DFT results

| compound | space group | system | theory | remark | result | lab value |
|---|---|---|---|---|---|---|
| InCrBF6 | P1, no. 1 | parallel spin configuration | LDA+U | - | volume 14.9 Å3/atom | - |
| Cd3ZnS3Se | R3m, no. 160 | - | BEEF-vdW | doubtful: it includes the strain energy of another functional's geometry | ΔHf -0.49 eV per atom | - |
| Cd4HgS4Te | Cm, no. 8 | +1.6% equibiaxial strain in (001) | DFT (PBEsol) | - | strain-induced change in total energy 2.302 meV/atom; average in-plane stress (tensile positive) 0.938 GPa | - |
| MgCu5 | P-62m, no. 189 | - | MACE-MPA-0 (machine-learned potential) | - | volume 13.0 Å3/atom | - |
| ZnBi2PbO6 | R3, no. 146 | - | DFT (PBEsol) | - | hole effective mass (harmonic mean over directions) 3.000 m0 | - |
| CoCu4Al2 | R-3m, no. 166 | - | SevenNet-0 (machine-learned potential) | - | VRH shear modulus G 39.55 GPa; Hill Young's modulus EH 106.9 GPa; C11 167.2 GPa; C12 91.38 GPa; C13 82.06 GPa; C33 246.8 GPa | - |
| Tl2MnSiS4 | I-42m, no. 121 | - | r²SCAN+rVV10 | - | net magnetization 0.00 Bohr magnetons per atom | - |
| SrSiVSbO8 | P3, no. 143 | - | PET-OMat-S (machine-learned potential) | - | min. optical phonon freq. at Γ (imag. as negative) 32.17 1/cm | - |
| TaPt4Se8Te2 | P3m1, no. 156 | - | optPBE-vdW | - | density of states within about 0.4 eV of the Fermi energy 0.348 states/eV per atom | - |
| PbSnTe2 | Amm2, no. 38 | - | r²SCAN+rVV10 | - | density ρ 7.353 g/cm³; mean nearest-neighbour (NN) spacing 2.964 Å; unit cell dimension a 4.613 Å; cell length b 4.530 Å; c-axis length 12.56 Å; average first-shell bond length around the Te site 3.143 Å | - |
| Co3Pt | I4/mmm, no. 139 | - | AM05 | - | net magnetization 1.41 Bohr magnetons per atom | - |
| C6H5NO3 | P21/m | at 1 GPa | r²SCAN+D3(BJ) | - | electron effective mass 1.87 m0 | - |
| TiVMo2O6 | R3 | - | PET-OMat-S (machine-learned potential) | doubtful: it relaxed to a cell whose proportions differ from the given one's by over 8% | volume 11.8 Å3/atom | - |
| BeCd3TeSe3 | R3m, no. 160 | - | DFT-LDA | - | hole effective mass (harmonic mean over directions) 0.275 m0 | - |
| Ni5Al6 | Immm, no. 71 | +1% equibiaxial strain in (001) | PET-OMat-S (machine-learned potential) | - | volume 13.0 Å3/atom | - |
| A15 V3Ir | Pm-3n | +4.5% shear strain between [110] and [001] | DFT (PBEsol) | - | computed energy band gap 0.00 eV | unstrained V3Ir (A15, Pm-3n): band gap = 0 eV (a metal, no gap) |
| Mg2HgO3 | P2/m | - | HSE06 hybrid DFT | - | computed lowest direct bandgap 1.096 eV | - |
| La4AlGa3O12 | P-1, no. 2 | - | r2SCAN meta-GGA | - | ΔHf -3.13 eV per atom | - |
| YSn3 | I4/mmm, no. 139 | - | TM | - | computed energy band gap 0.00 eV | - |
| TaRh2 | Immm, no. 71 | at the lattice parameters of TaPd2 | PBEsol+SOC | - | density of states within about 0.2 eV of the Fermi energy 1.125 states/eV per atom | - |
| Sr3RuO6 | R-3 | - | AM05 | - | net magnetization 0.20 Bohr magnetons per atom | - |
| Co7Ge3Si | P-6m2, no. 187 | - | r2SCAN meta-GGA | - | density of states within about 0.4 eV of the Fermi energy 0.848 states/eV per atom; spin polarization ratio near the Fermi energy -44.90 %; max. atomic spin moment ms 1.753 Bohr magnetons | - |
| Zn4AlGaO7 | P63/mmc, no. 194 | -3% equibiaxial strain in (0001) | CHGNet 0.3.0+D3(BJ) (machine-learned potential) | - | strain-induced change in total energy 20.32 meV/atom; average in-plane stress (tensile positive) -10.20 GPa | - |
| Lu2O3 | Cmcm, no. 63 | -2% equibiaxial strain in (010) | DFT (PBEsol) | - | volume 12.1 Å3/atom | unstrained Lu2O3 (I213): volume = 14.02 Å³/atom (diffraction) |